Calculated properties

| Formula | Space group | Case | Method | Remark | Result | measured |
|---|---|---|---|---|---|---|
| MgScCu<sub>4</sub> | F-43m | - | SevenNet-l3i5 (machine-learned potential) | - | min. optical phonon freq. at Γ (imag. as negative) 90.85 cm^-1 | - |
| NiPd<sub>3</sub>Zn<sub>4</sub>As<sub>4</sub> | P-43m | - | r2SCAN | - | formation energy from the elements -0.30 eV/atom | - |
| Rb2CsKAg4S4 | C2/m | - | PBEsol | - | average volume per atom 26.3 Å3/atom | - |
| TaW<sub>4</sub> | R-3m | (11-20) plane strained biaxially by -1% | PBEsol | without LO-TO splitting | highest-frequency Γ mode without LO–TO splitting 210 cm^-1 | - |
| BaWF6 | Fm-3m | -1% uniaxial strain along [001] | PBEsol | - | min. optical phonon freq. at Γ (imag. as negative) -37.59 cm^-1 | - |
| ordered Mg<sub>0.75</sub>Zn<sub>0.25</sub>Se<sub>0.25</sub>Te<sub>0.75</sub> | Pm | - | BEEF-vdW | - | average volume per atom 31.8 Å3/atom | - |
| RbPt<sub>2</sub>Se<sub>3</sub> | R-3m | - | r2SCAN | - | min. optical phonon freq. at Γ (imag. as negative) 41.65 cm^-1 | - |
| FrPtClF<sub>5</sub> | Cm | - | HSE06 | doubtful: it relaxed to a cell whose proportions differ from the given one's by over 8% | electronic density of states near the Fermi level (within about 0.4 eV) 0.411 states/eV per atom; maximum zone-centre phonon frequency ω<sub>max</sub> of the modelled cell 621.5 cm^-1; mixing enthalpy with respect to R-3m FrPtF<sub>6</sub> and R-3m FrPtCl<sub>6</sub> -18.47 meV atom⁻¹ | - |
| HfTa3Nb2Au2 | I4mm | - | LDA | doubtful: it includes the strain energy of another functional's geometry | formation energy from the elements -0.12 eV/atom | - |
| BaSbO3 | R-3 | - | HISS+SOC | - | average volume per atom 15.0 Å3/atom | - |
| TiCuZnAl | F-43m | in the TiPdZnAl lattice | HSE03+SOC | - | computed bandgap 0.00 eV | - |
| MgLu<sub>3</sub>O | Pm-3m | - | MACE-MPA-0 (machine-learned potential) | - | compression modulus 81 GPa | - |
| Ti<sub>4</sub>Mg<sub>3</sub> | P6/mmm | - | PBEsol | - | electronic density of states near the Fermi level (within about 0.2 eV) 1.472 states/eV per atom; arithmetic mean of the Voigt and Reuss shear moduli 27.94 GPa; Hill-averaged Young's modulus 74.94 GPa; elastic stiffness constant C<sub>11</sub> 124.5 GPa; elastic stiffness constant C<sub>12</sub> 63.56 GPa; elastic stiffness constant C<sub>13</sub> 47.47 GPa | - |
| HfMnIrRh | F-43m | - | HSE06 | - | min. optical phonon freq. at Γ (imag. as negative) 157.5 cm^-1 | - |
| KLiSeO<sub>4</sub> | F-43m | - | PBEsol | - | computed bandgap 3.84 eV | - |
| CoMoN<sub>2</sub> | P6<sub>3</sub>/mmc | - | r2SCAN | doubtful | formation energy from the elements -0.26 eV/atom | - |
| Mg3HgSe4 | P-43m | - | LDA | - | CBM effective mass 0.13 m_0 | - |
| Ra<sub>2</sub>LaBiO<sub>6</sub> | R-3 | - | SOGGA | without LO-TO splitting | highest-frequency Γ mode without LO–TO splitting 642 cm^-1 | - |
| MgScCu | I4mm | - | HSE06 | without LO-TO splitting | highest-frequency Γ mode without LO–TO splitting 244 cm^-1 | - |
| Mo$_2$Ta$_2$GeSi | #99 | - | HSE06 | - | formation energy from the elements -0.31 eV/atom | - |
| ordered In<sub>0.5</sub>Ga<sub>0.25</sub>Al<sub>0.25</sub>P | Pm | -1% uniaxial strain parallel to [010] | HSE06 | - | lattice parameter a 6.982 Å; b lattice parameter 3.978 Å; c 7.001 Å; crystal density 4.083 g cm⁻³; average nearest-neighbor distance 2.409 Å; shortest Al nearest-neighbour distance 2.355 Å | - |
| SrPb<sub>3</sub>S<sub>4</sub> | R-3m | +1% uniaxial strain parallel to [1-100] | r2SCAN | without LO-TO splitting | highest-frequency Γ mode without LO–TO splitting 248 cm^-1 | - |
| tantalum diboride (TaB<sub>2</sub>) | Pmmn | - | r2SCAN | - | compression modulus 257 GPa | TaB2 (AlB2-type hexagonal, P6/mmm): bulk modulus = 336.3 GPa (powder, equation of state from high-pressure X-ray diffraction) |
| zinc hexafluorosilicate (ZnSiF<sub>6</sub>) | Fm-3m | - | PBEsol | - | min. optical phonon freq. at Γ (imag. as negative) -67.76 cm^-1; ε<sub>∞</sub> (isotropic average) 2.045; isotropically averaged refractive index n(λ → ∞) 1.430; Δn (n<sub>e</sub> − n<sub>o</sub>) 0.000 | - |